How well do first-principles methods describe Na3FeS3 (P21/c)?

### Volume
| source | value | notes |
|---|---|---|
| DFT-r2SCAN | 21.81 Å³/atom | calculated |
| expt. | 22.30 Å³/atom | diffraction |